[GGA-PBEsol] MgCd2S3 (No. 71), +4.5% shear deformation between [010] and [001]: lowest optical phonon at the zone centre (negative if imaginary) = 78.78 cm⁻¹, mean lattice thermal conductivity at 300 K = 2.666 W/(m K), mean lattice thermal conductivity at 300 K with a single isotope of each element = 2.676 W/(m K)
[GGA-PBEsol] L12 VRh3, uniaxially strained by +2.4% along [001], zero transverse strain: lowest optical phonon at the zone centre (negative if imaginary) = 99.21 cm⁻¹
[HSE06] In2Ge2ScGaS6 (No. 5): lowest optical phonon at the zone centre (negative if imaginary) = -149.8 cm⁻¹
[rVV10] TaPt2S2Se4 (No. 156): lowest optical phonon at the zone centre (negative if imaginary) = 21.21 cm⁻¹
[rVV10] GeBi2S4 (No. 166): lowest optical phonon at the zone centre (negative if imaginary) = -44.62 cm⁻¹
[PET-OMat-S (machine-learned potential)] Ca2RuGa3 (No. 166): lowest optical phonon at the zone centre (negative if imaginary) = 101.7 cm⁻¹
[r²SCAN] In4Sb3P (No. 8): lowest optical phonon at the zone centre (negative if imaginary) = 31.15 cm⁻¹
[r²SCAN] Ga5P4As (I-4m2): lowest optical phonon at the zone centre (negative if imaginary) = 73.53 cm⁻¹, mean lattice thermal conductivity at 300 K = 45.51 W/(m K), lattice thermal conductivity across the c axis at 300 K = 51.87 W/(m K), mean lattice thermal conductivity at 300 K with a single isotope of each element = 47.59 W/(m K)
[PET-MAD-S 1.6 (machine-learned potential)] RaGaO6I (No. 149): lowest optical phonon at the zone centre (negative if imaginary) = 93.36 cm⁻¹
[r2SCAN+D3(BJ)] ZrTiSe2Te2 (No. 156), -0.5% strain applied along the [11-20] axis: lowest optical phonon at the zone centre (negative if imaginary) = 24.32 cm⁻¹
[r²SCAN] Ga4BNP4 (No. 160): lowest optical phonon at the zone centre (negative if imaginary) = 65.31 cm⁻¹
[LDA] Sr2Sc (No. 139): lowest optical phonon at the zone centre (negative if imaginary) = 89.55 cm⁻¹
[r²SCAN] Al3PAsSb (No. 156), +0.8% equibiaxial strain in (11-20): lowest optical phonon at the zone centre (negative if imaginary) = 59.70 cm⁻¹, mean lattice thermal conductivity at 300 K = 36.52 W/(m K), lattice thermal conductivity across the c axis at 300 K = 42.46 W/(m K), lattice thermal conductivity along the c axis at 300 K = 24.66 W/(m K), mean lattice thermal conductivity at 300 K with a single isotope of each element = 37.24 W/(m K)
[r²SCAN] 3R-copper aluminum dioxide: lowest optical phonon at the zone centre (negative if imaginary) = 157.5 cm⁻¹, mean electronic relative permittivity = 5.252, long-wavelength refractive index (mean over directions) = 2.292, birefringence (extraordinary less ordinary index) = -0.358; vs lab value: electronic permittivity = 3.6 (single crystal, along c, refractive index from interference fringes)
[GGA-PBEsol] VMnIrPt (Pmmm) (remark: doubtful): lowest optical phonon at the zone centre (negative if imaginary) = 102.2 cm⁻¹
[r²SCAN] Ga3Al3P2Sb4 (No. 156): lowest optical phonon at the zone centre (negative if imaginary) = 34.71 cm⁻¹
[GGA-PBEsol] Nb8Hf (No. 139), cell parameters taken from Nb8V: lowest optical phonon at the zone centre (negative if imaginary) = 95.36 cm⁻¹
[HSE06] ZnGaAlSeTe3 (No. 1): lowest optical phonon at the zone centre (negative if imaginary) = 64.25 cm⁻¹
[r²SCAN] In3Ga2B2P7 (R3m): lowest optical phonon at the zone centre (negative if imaginary) = 39.42 cm⁻¹
[LDA] K2Te5 (No. 12): lowest optical phonon at the zone centre (negative if imaginary) = 43.38 cm⁻¹
[GGA-PBEsol] Mg2SSe (No. 166): lowest optical phonon at the zone centre (negative if imaginary) = 136.1 cm⁻¹, mean lattice thermal conductivity at 300 K = 5.522 W/(m K), lattice thermal conductivity along the c axis at 300 K = 5.763 W/(m K), mean lattice thermal conductivity at 300 K with a single isotope of each element = 5.685 W/(m K)
[r²SCAN] B4AlSb3As2 (No. 44), +2.25% strain applied along the [001] axis: lowest optical phonon at the zone centre (negative if imaginary) = 61.39 cm⁻¹
[HSE06] Fe3Ge (Fm-3m), +2.4% uniaxial strain along [111]: lowest optical phonon at the zone centre (negative if imaginary) = 165.1 cm⁻¹
[r²SCAN] NbTa3 (No. 71), at p = 8 GPa: lowest optical phonon at the zone centre (negative if imaginary) = 105.9 cm⁻¹